4H-Ag in P63/mmc by optB88-vdW → volume 17.6 Å³ per atom [observed: volume 18.04 Å³/atom (diffraction)]